{"formula": "copper germanium selenide", "sg": "Cmc2_1", "xc": "MACE-MPA-0 (machine-learned potential)", "volume [Å³ per atom]": 22.3, "measured": "Cu2GeSe3 (Cc): volume 21.48 Å³/atom (293 K, diffraction)"}
{"formula": "BaIrO6Sb", "sg": "P312", "case": "(11-20) surface, 5.3 Å thick film", "xc": "DFT (PBEsol)", "largest spin moment on one atom [μB]": 0.000}
{"formula": "Cl4HgIn2Pb", "sg": "C2/m", "xc": "PET-OMat-S (machine-learned potential)", "lowest optical phonon at the zone centre (negative if imaginary) [cm⁻¹]": 15.46}
{"formula": "stibnite Sb2S3", "sg": "Pnma", "case": "Hg substituting for Sb (3-fold site), 1 in 16", "xc": "DFT (r2SCAN)", "remark": "doubtful: it includes the strain energy of another functional's geometry", "substitution energy [eV]": 1.53}
{"formula": "AsMg2Ni3", "sg": "R-3m", "xc": "AM05", "density of states within about 0.4 eV of the Fermi level [states/eV per atom]": 0.502}
{"formula": "Cd5HgS3Se2Te", "sg": "Cm", "xc": "DFT-LDA", "remark": "doubtful: it includes the strain energy of another functional's geometry", "energy of mixing from Cd5HgS3Te3 and Cd5HgS3Se3 in the Cm structure [meV/atom]": 8.866}
{"formula": "ordered MoSe1.5Te0.5", "sg": "Pm", "xc": "r²SCAN+D3(BJ)", "mean spacing of the layers [Å]": 6.623}
{"formula": "Ba3Bi2SSr", "sg": "Immm", "xc": "PET-OMat-S (machine-learned potential)", "volume [Å³ per atom]": 43.5}
{"formula": "germanium diarsenide", "case": "neutral germanium on the arsenic site (site 4 of 4) in a sheet, 48 atoms/cell", "xc": "r²SCAN+D3(BJ)-ATM", "ionization potential [eV]": 5.18}
{"formula": "TiTaW", "sg": "P3m1", "case": "Mn substituting for Ta, 1 in 9", "xc": "HISS", "density of states within about 0.4 eV of the Fermi level [states/eV per atom]": 0.673}
{"formula": "Al5N6Sc", "sg": "P31m", "xc": "DFT (r2SCAN)", "computed smallest direct gap [eV]": 4.371}
{"formula": "GaLa2NiSi2", "sg": "Imm2", "case": "(100) surface, 6.2 Å thick film", "xc": "DFT (r2SCAN)", "density of states within about 0.2 eV of the Fermi level [states/eV per atom]": 0.821}